First-principles data

Measurements on GaN (P63mc) find a transverse speed of sound of 4.444 km/s (single crystal, average of measured single-crystal elastic constants) and a Debye temperature of 600 K (298 K). Measurements on GaN (wurtzite, P63mc) find a Poisson's ratio of 0.23 and a longitudinal speed of sound of 8 km/s. With PET-OMAD-S (machine-learned potential), we obtain for zinc-blende GaN in F-43m a Poisson's ratio (Hill) of 0.265, a speed of sound (longitudinal, polycrystalline) of 7.156 km/s, a shear sound speed (polycrystalline) of 4.046 km/s and a Debye temperature from elastic constants of 595.6 K. With HSE12, we obtain for BeHg3TeS3 in #160 a calculated bandgap energy of 1.50 eV. Calculations on AuAg2In in I4/mmm with r2SCAN+rVV10 yield an E_f of -0.13 eV atom⁻¹. With HSE06, we obtain for InAl2P3 in #119 a calculated Eg (direct) of 2.571 eV. Calculations on Hg3BeSeTe3 in #25 with PBEsol+D3 (remark: doubtful: it includes the strain energy of another functional's geometry) yield an E_f of -0.15 eV atom⁻¹. In experiments on unstrained LaNi2 (phase not stated), the band gap is 0 eV (a metal, no gap). With PBEsol+DMFT, we obtain for LaNi2 in Fd-3m (on the lattice of LaRh2) a calculated bandgap energy of 0.00 eV. With r2SCAN, we obtain for AgGeSb in #186 (on the lattice of NaGeSb) a DOS near EF (about ±0.2 eV) of 0.251 states/eV per atom. Calculations on RbCa2Cl5 in #71 (at 1.5 GPa) with r2SCAN+D3(BJ) yield a volume of 25.4 Å³ per atom. With MACE-MPA-0 (machine-learned potential), we obtain for Mg4IrCuIn2 in #187 a polycrystalline shear modulus in the Voigt-Reuss-Hill approximation of 27.05 GPa, a Hill-averaged Young's modulus of 71.43 GPa, an elastic stiffness coefficient c11 of 111.1 GPa, an elastic stiffness coefficient c12 of 75.82 GPa, an elastic stiffness coefficient c13 of 25.42 GPa and an elastic stiffness coefficient c33 of 125.2 GPa. With PBEsol, we obtain for RuRh2Pt in #119 an electron-phonon resistivity at 300 K of 8.1 μΩ·cm. Calculations on MgMnPt2 in #47 (+0.75% uniaxial strain along [110]) with r2SCAN yield a net magnetic moment μ of 0.00 μB per atom. Calculations on TaPd2 in Immm (-2.25% uniaxial strain along [001], other dimensions held) with PBEsol (remark: without LO-TO splitting) yield a maximum zone-center phonon frequency (no LO-TO splitting) of 226 1/cm. With rVV10, we obtain for Zn2SiGeSe6 in #146 (+1.5% uniaxial strain along [0001], other dimensions held) a frequency of the lowest Γ-point optical mode (negative values denote imaginary frequencies) of 58.63 1/cm. With HSE06, we obtain for Ga3AlPAs3 in #38 (+1.5% biaxial strain in the (001) plane, other dimensions held) a frequency of the lowest Γ-point optical mode (negative values denote imaginary frequencies) of 68.23 1/cm. Calculations on In2BAl2N5 in #160 with HSE06 yield a calculated bandgap energy of 1.91 eV. Calculations on YCuSeTe in #166 (on the lattice of LaCuSeTe) with MACE-MPA-0 (machine-learned potential) yield a frequency of the lowest Γ-point optical mode (negative values denote imaginary frequencies) of 36.37 1/cm.